DFT results

At the PBEsol level, Ni₃La₄O₁₀ (space group Cmce, no. 64) shows a unit-cell parameter a of 5.356 Å, a lattice parameter b of 27.456 Å and a c-axis lattice parameter of 5.418 Å. In the lab, Ni3La4O10 (Cmce) shows a = 5.413, b = 27.96, c = 5.462 Å (diffraction, on the paper's own axes).
At the r²SCAN+rVV10 level, modified-fluorite RuO₂ (remark: in its own antiferromagnetic order) shows a total magnetic moment per atom of 0.0 μB per atom.
At the QSGW level, BaB6 (space group Pm-3m) (on the HSE06 structure) shows a calculated E_g^dir of 0.84 eV.
According to r²SCAN+D4, kesterite SnZnCu₂S₄ has a ΔH_f of -0.6 eV/atom. As measured, it has a formation enthalpy of -468 kJ/mol (at 298 K, by reaction calorimetry from simple sulphides).
At the r²SCAN0 level, calcite-type VBO3 (space group R-3c) shows a volume of 9 Å3/atom. Measurements on it find a volume of 8.64 Å³/atom (diffraction).
At the r²SCAN+D4 level, EuOs4Sb12 (space group Im-3) shows a total magnetic moment per atom of 0.3 μB per atom. As measured, EuOs4Sb12 (Im-3) has a saturation moment per atom of 0.353 μB (filled skutterudite, single crystal, printed per Eu).
At the RPBE level, Ir₂Nd (space group Fd3̄m, no. 227) shows a ΔH_f of -0.7 eV/atom. In experiments on it, the formation enthalpy is -203 kJ/mol, or -0.701 eV per atom (give or take 0.016, by direct synthesis calorimetry).
According to HSE06+D3, zinc-blende GaP (space group F-43m) has a Debye temperature of 457 K. When it is measured, the Debye temperature is 446 K (sphalerite).
At the SCAN level, L12 Rh₃Ta (space group Pm3̄m, no. 221) shows a ΔH_f of -0.7 eV/atom.
At the PBE+D3 level, bytízite (Cu₃SbSe₃) (remark: it relaxed far from the starting structure) shows a unit-cell parameter a of 7.716 Å, a lattice parameter b of 10.290 Å and a c-axis lattice parameter of 6.791 Å. Experiment gives it a = 7.987, b = 10.614, c = 6.837 Å (diffraction, on the paper's own axes).
At the optB86b-vdW level, parascandolaite (MgKF₃) shows a ΔH_f of -3.5 eV/atom.
According to revPBE+D3, ZnSeO₃ (space group Pbca, no. 61) has a ΔH_f of -1.0 eV/atom. When ZnSeO3 (β) is measured, the formation enthalpy is -652.7 kJ/mol, or -1.353 eV/atom (single crystal, 298.15 K, solution calorimetry).
At the PBEsol level, MnBaO₃ (space group P6₃mc, no. 186) (DFT+U geometry obtained with the r2SCAN functional) (remark: on the structure from r²SCAN+U, of the electrons alone, at long wavelengths) shows an index of refraction (n) of 2.43 and a linear birefringence of 0.842.
At the BEEF-vdW level, B₄C (space group Cm, no. 8) shows a compressional wave velocity v_p of 14.2 km s⁻¹, a v_T of 8.95 km s⁻¹ and a Debye temperature of 1507 K. Experimentally, B4C (R-3m) has a longitudinal speed of sound of 13.9 km/s (ceramic, hot-pressed, 99.5% dense) and a transverse speed of sound of 8540 m/s (300 K). Experimentally, B4C (rhombohedral, R-3m) has a Debye temperature of 1300 K.
At the HSEsol level, CsCl-type TlI (space group Pm3̄m, no. 221) shows a unit-cell parameter a of 4.155 Å. Experimentally, TlI (Pm-3m) has a = 4.2 Å (cP2).
At the rVV10 level, cubic FeGe shows a total magnetic moment per atom of 0.5 μB per atom. Measurements on FeGe (P213) find a saturation moment per atom of 0.5 μB (B20, bulk, field-saturated helimagnet).